Task: estimate the DFT-PBEsol result for SnHg5SeTe5 [Pm, no. 6].
Answer: energy of formation -0.1 eV per atom

Task: estimate the rVV10 result for C2H8CdI2N4Se2 [P2_1/c, no. 14].
Answer: energy of formation -0.3 eV per atom

Q: What does AM05 give for W4IrPt3 [Fmm2, no. 42] (remark: doubtful: it includes the strain energy of another functional's geometry)?
A: The energy of formation is -0.3 eV per atom.

Task: estimate the DFT-HSE06 result for InGaB2P4 [C2] (C2 order).
Answer: energy of formation -0.1 eV per atom

Q: What does DFT-HSE06 give for In3VO7 [R3m, no. 160]?
A: The energy of formation is -1.9 eV per atom.

Q: What does DFT-PBEsol give for BaNa2SiS3Se [P1] (remark: doubtful: it relaxed to a cell whose proportions differ from the given one's by over 8%)?
A: The energy of formation is -1.3 eV per atom.

Q: What does DFT-HSE06 give for CoRu2Ni2 [I4mm, no. 107] (remark: doubtful: it includes the strain energy of another functional's geometry)?
A: The energy of formation is 0.1 eV per atom.

Q: What does DFT-PBEsol give for CdHg2Zn3Se6 [Pmm2]?
A: The energy of formation is -0.5 eV per atom.

Q: What does PET-OMat-S (machine-learned potential) give for Ti2Si2CrC5 [P3m1, no. 156]?
A: The energy of formation is 0.0 eV per atom.

Task: estimate the DFT-r2SCAN result for Sr4MgZn3Ge4 [Imm2, no. 44] (remark: doubtful: it includes the strain energy of another functional's geometry).
Answer: energy of formation -0.6 eV per atom

Q: What does MACE-MPA-0+D3(BJ) (machine-learned potential) give for CuAgAl2S3Te [Cm, no. 8]?
A: The energy of formation is -0.6 eV per atom.

Q: What does DFT-r2SCAN give for Mn3Au5 [P4/mmm, no. 123]?
A: The energy of formation is -0.3 eV per atom.

Q: What does DFT-HSE06 give for RbKCuAs [P21/m]?
A: The energy of formation is -0.4 eV per atom.

Task: estimate the DFT-PBEsol result for Zr2TiWN4 [C2/m].
Answer: energy of formation -1.5 eV per atom

Q: What does r2SCAN+D3(BJ) give for Mo2SnSe6 [Cm]?
A: The energy of formation is -0.4 eV per atom.

Task: estimate the DFT (LDA) result for SrCu4Sn [F-43m, no. 216] (remark: doubtful: it includes the strain energy of another functional's geometry).
Answer: energy of formation -0.1 eV per atom

Task: estimate the DFT-HSE06 result for Pt5Al3 [Cmmm, no. 65].
Answer: energy of formation -1.1 eV per atom
As measured, Pt5Al3 (Pbam) has a formation enthalpy of -704 kJ/mol (quoted from the de Boer and Pretorius compilations).

Q: What does rev-vdW-DF2 give for Zr3S5Se [P3m1, no. 156]?
A: The energy of formation is -1.5 eV per atom.

Q: What does DFT-r2SCAN give for TaW2Ge [Ama2, no. 40]?
A: The energy of formation is 0.0 eV per atom.

Q: What does BLYP give for CdSiP2 [P-4m2, no. 115]?
A: The energy of formation is -0.2 eV per atom.
Measurements on CdSiP2 (I-42d) find a formation enthalpy of -108.8 kJ/mol.

Q: What does PET-OMat-S (machine-learned potential) give for MgIrSn2 [Cmcm]?
A: The energy of formation is -0.3 eV per atom.

Task: estimate the DFT-PBEsol result for FeTa2Ga2 [P4/mbm].
Answer: energy of formation -0.1 eV per atom

Task: estimate the DFT-PBEsol result for CaIn3 [Pm-3m, no. 221].
Answer: energy of formation -0.4 eV per atom

Q: What does DFT-HSE06 give for AgIn4AlSe8 [P-42m, no. 111] (remark: doubtful: it includes the strain energy of another functional's geometry)?
A: The energy of formation is -0.7 eV per atom.

Q: What does DFT-PBEsol give for V3HgN2 [P6_3/mmc, no. 194]?
A: The energy of formation is -0.9 eV per atom.

Q: What does DFT-PBEsol give for TiMnFe2 [P4/mmm, no. 123]?
A: The energy of formation is -0.2 eV per atom.

Q: What does RPA@r2SCAN give for Ti2WCr2Mo [C2/m, no. 12]?
A: The energy of formation is 0.0 eV per atom.

Task: estimate the DFT (LDA) result for A15 Cr3Ge.
Answer: energy of formation -0.1 eV per atom

Q: What does DFT-r2SCAN give for K2CdSn [Cmcm, no. 63]?
A: The energy of formation is -0.3 eV per atom.

Q: What does DFT-PBEsol give for Sr2Se3 [P-1, no. 2]?
A: The energy of formation is -1.6 eV per atom.

Task: estimate the DFT-r2SCAN result for Zr4ZnCdC2 [P-6m2, no. 187].
Answer: energy of formation -0.6 eV per atom

Q: What does DFT-PBEsol give for In5AlP4Sb2 [Pm]?
A: The energy of formation is -0.1 eV per atom.